Calculations on BePd (Pm-3m, no. 221) (at the lattice parameters of PdCu) with PET-OMAD-S (machine-learned potential) yield a bulk modulus of 83 GPa.
Calculations on LiZnN (F-43m) (at 15 GPa) with HSE03 yield a calculated band gap of 2.28 eV. Experimentally, LiZnN (F-43m) at ambient pressure has a band gap of 1.98 eV (photoacoustic spectroscopy).
With revPBE, we obtain for NaCl-type BaS ((111)-plane biaxial strain: -0.75%) a hole mass (harmonic mean over directions) of 0.600 m_e, an energy relative to the unstrained cell of 0.841 meV/atom and a mean in-plane stress, positive in tension of -0.526 GPa.
With MACE-MPA-0 (machine-learned potential), we obtain for RuNb2C (P63/mmc, no. 194) a shear modulus (Hill average) of 68.66 GPa, a Young's modulus (Hill average) of 186.7 GPa, an elastic constant C11 of 340.9 GPa, an elastic constant C12 of 157.4 GPa, an elastic constant C13 of 169.8 GPa and an elastic constant C33 of 318.8 GPa.
With PET-OMat-S (machine-learned potential), we obtain for Ta2NbC3 (I4/mmm, no. 139) (remark: without LO-TO splitting) a highest zone-center phonon frequency of 601 cm⁻¹.
Calculations on cubic BAs (F-43m, no. 216) ((001)-plane biaxial strain: +1.2%) with GGA-PBEsol yield a bulk modulus of 131 GPa. In the lab, unstrained BAs (cubic, F-43m) shows a bulk modulus of 142 GPa (single crystal).
Calculations on D022 VAl3 (I4/mmm) (-0.8% uniaxial strain along [110]) with GGA-PBEsol yield a mean Fermi velocity of 2.155 10⁵ m/s, an energy relative to the unstrained cell of 0.877 meV/atom and a uniaxial stress, positive in tension of -2.487 GPa.
Calculations on β-Sn ((001)-plane biaxial strain: +4.5%) with r²SCAN (remark: without LO-TO splitting) yield a highest zone-center phonon frequency of 93 cm⁻¹. Experimentally, unstrained Sn (β-Sn, I41/amd) has a highest zone-centre phonon of 132.5 cm⁻¹ (Γ5 mode, neutron scattering).